{"compound": "CuBiNF", "space_group": "R3m", "system": "lattice fixed to that of CuBiNH", "method": "LAK", "remark": "doubtful: the gap is so narrow that the bands may be crossed or inverted", "calculated lowest direct bandgap [eV]": 0.402}
{"compound": "MgZnGe2O6", "space_group": "Cm", "method": "DFT-PBEsol", "calculated lowest direct bandgap [eV]": 1.773}
{"compound": "PNbS4", "space_group": "Cm", "method": "DFT-r2SCAN", "calculated lowest direct bandgap [eV]": 0.848}
{"compound": "ordered Sn0.5GeSi1.5N4", "space_group": "Pm", "system": "-3% [100] uniaxial strain", "method": "DFT-PBEsol", "calculated lowest direct bandgap [eV]": 2.611}
{"compound": "ordered Rb0.5K0.5Cl", "space_group": "P4/mmm", "system": "+0.5% [100] uniaxial strain", "method": "GW (G0W0@PBE)", "calculated lowest direct bandgap [eV]": 7.661}
{"compound": "InScO3", "space_group": "P63/mmc", "method": "GW (G0W0@PBE)", "calculated lowest direct bandgap [eV]": 3.589}
{"compound": "In3PAs2", "space_group": "Pmm2", "system": "-2% biaxial strain in the (001) plane", "method": "r²SCAN+D3(BJ)", "calculated lowest direct bandgap [eV]": 0.369, "expt.": "unstrained In3PAs2 (alloy, F-43m): band gap = 0.7 eV (0 K, transmission edge and photoluminescence)"}
{"compound": "ordered W0.5Mo0.5S2", "system": "sheet, uniaxial strain of +3% in the sheet plane, transverse to the shortest primitive vector", "method": "HSE06@PBE", "calculated lowest direct bandgap [eV]": 2.223}
{"compound": "ordered Hf0.75Ti0.25O2", "space_group": "P-4m2", "system": "under 12 GPa pressure", "method": "DFT-PBEsol", "calculated lowest direct bandgap [eV]": 2.288}
{"compound": "SnGe3O8", "space_group": "Cmmm", "system": "-4.5% uniaxial strain along [001], other dimensions held", "method": "PBE0@PBE", "calculated lowest direct bandgap [eV]": 4.114}
{"compound": "BaMg2Bi2", "space_group": "P-3m1", "method": "GW (G0W0@LDA)", "calculated lowest direct bandgap [eV]": 1.216}
{"compound": "ZrC", "space_group": "P63mc", "method": "DFT-PBE", "calculated lowest direct bandgap [eV]": 0.743}